[r2SCAN] CaIr2SiAs [P4/nmm], (101) surface: surface energy = 1.11 J/m2
[HSE06] SrHgO2 [R-3m]: volume = 20.4 Å³/atom; vs experiment: SrHgO2 (P3221): volume 20.14 Å³/atom (diffraction)
[r2SCAN] cubic Rh2InSb [Fm-3m, No. 225]: formation energy = -0.27 eV/atom
[r²SCAN+rVV10] trigonal SnTe8 [P3121, No. 152]: formation energy = 0.00 eV/atom